r²SCANh gives CoSc$_2$ [I4/mcm] a length of lattice vector a of 6.406 Å and a lattice constant c of 5.661 Å. Experimentally, CoSc2 (I4/mcm) has a = 6.377, c = 5.618 Å (X-ray diffraction).
r2SCAN predicts that KPb$_2$Cl$_5$ (potassium lead chloride) [P2$_1$/c] (remark: it relaxed far from the starting structure) has a length of lattice vector a of 8.863 Å, a cell parameter along the b axis of 7.992 Å, a lattice constant c of 12.565 Å and an angle β between lattice vectors a and c of 90.04 °.
rVV10 gives kesterite-type copper zinc tin sulphide a length of lattice vector a of 5.496 Å and a lattice constant c of 10.981 Å. In the lab, it shows a = 5.427 Å (tetragonal).
PBEsol predicts that gamma-copper monoiodide [F$\bar{4}$3m] has a length of lattice vector a of 5.940 Å. When CuI (F-43m) is measured, a = 6.05 Å.
revTPSS predicts that C14 Laves phase Cr$_2$Ti has a length of lattice vector a of 4.837 Å and a lattice constant c of 7.766 Å. In the lab, Cr2Ti (P63/mmc) shows a = 4.9 Å (hP12).
HSE06 predicts that TlTaS3 [Pnma] has a length of lattice vector a of 9.437 Å, a cell parameter along the b axis of 3.516 Å and a lattice constant c of 14.580 Å. Experimentally, it has a = 9.228, b = 3.503, c = 14.209 Å (diffraction, on the paper's own axes).
PBE+D3 gives Ba8Sn4S15 [Pca21] a length of lattice vector a of 28.593 Å, a cell parameter along the b axis of 8.457 Å and a lattice constant c of 25.321 Å.
r2SCAN gives zircon-type lutetium vanadate a length of lattice vector a of 7.036 Å and a lattice constant c of 6.218 Å. As measured, it has a = 7.024, c = 6.229 Å (zircon-type, single crystal, 296 K, single-crystal X-ray diffraction).
vdW-DF2 gives K$_2$Hg(CN)$_4$ (potassium mercuricyanide) [Fd$\bar{3}$m] a length of lattice vector a of 12.999 Å. When it is measured, a = 12.784 Å (spinel-type, 298 K, neutron powder diffraction).
AM05 predicts that antifluorite disodium selenide [Fm$\bar{3}$m] has a length of lattice vector a of 6.829 Å. When it is measured, a = 6.823 Å (antifluorite).
PBE0 predicts that Hf3Ge2 [P4/mbm] has a length of lattice vector a of 7.119 Å and a lattice constant c of 3.715 Å. As measured, it has a = 7.06, c = 3.72 Å (U3Si2 type).
PBE predicts that sillenite-type Bi$_{12}$GeO$_{20}$ has a length of lattice vector a of 10.333 Å. As measured, Bi12GeO20 (I23) has a = 10.145 Å.
r²SCAN+D4 predicts that rocksalt lithium bromide [Fm$\bar{3}$m] has a length of lattice vector a of 5.454 Å. Experiment gives LiBr (Fm-3m) a = 5.501 Å (NaCl structure, 299 K).
LDA predicts that half-Heusler ZrCoSb [F-43m] has a length of lattice vector a of 5.974 Å. As measured, it has a = 6.068 Å (MgAgAs type (half-Heusler)).
r²SCAN0 predicts that SrMn2As2 [P-3m1] has a length of lattice vector a of 4.352 Å and a lattice constant c of 7.326 Å. When SrMn2As2 (P-3m1) is measured, a = 4.306, c = 7.315 Å (X-ray diffraction).
PBE0 gives SbO2 [Pna21] a length of lattice vector a of 5.456 Å, a cell parameter along the b axis of 4.837 Å and a lattice constant c of 11.828 Å. In the lab, SbO2 (Pna21) shows a = 5.436, b = 4.81, c = 11.76 Å (diffraction, on the paper's own axes).